DFT results

Crystal	Symmetry	Case	Method	Result	measured
KBSi2O6	P212121	+3% uniaxial strain along [001], other dimensions held	PET-OMat-S+D3(BJ) (machine-learned potential)	energy relative to the unstrained cell 5.136 meV/atom; uniaxial stress, positive in tension 4.419 GPa	-
Zr2TiC3	#139	-	DFT (LDA)	density of states within about 0.2 eV of the Fermi level 0.144 states/eV per atom	-
Ba2OTe	#156	at 4.5 GPa	PBEsol+D3	calculated smallest direct gap 0.759 eV	Ba2OTe (P4/nmm) at ambient pressure: optical gap 3.0 eV (approximate value)
ScAl5N6	#12	+2% uniaxial strain along [010]	mBJ	mean electron mass 0.62 m_e	-
WZ indium arsenide	-	+1.5% biaxial strain in the (0001) plane	LDA (VWN)	calculated band gap 0.00 eV	InAs (wurtzite, P63mc): band gap 0.48 eV (nanostructure, 10 K, polarized photocurrent spectroscopy)
BaCu3O4	Cmmm	-	r2SCAN+D3(BJ)	calculated band gap 0.00 eV	-
Zn2Al5	#12	+1.5% biaxial strain in the (001) plane	MACE-MPA-0 (machine-learned potential)	energy relative to the unstrained cell 1.829 meV/atom; mean in-plane stress, positive in tension 1.174 GPa	-
TaNb5N6	#174	-	MACE-MPA-0 (machine-learned potential)	elastic constant C44 101.2 GPa; Poisson's ratio (Hill average) 0.362; longitudinal speed of sound in a polycrystal 7.255 km/s; transverse speed of sound in a polycrystal 3.374 km/s; elastic Debye temperature 501.2 K	-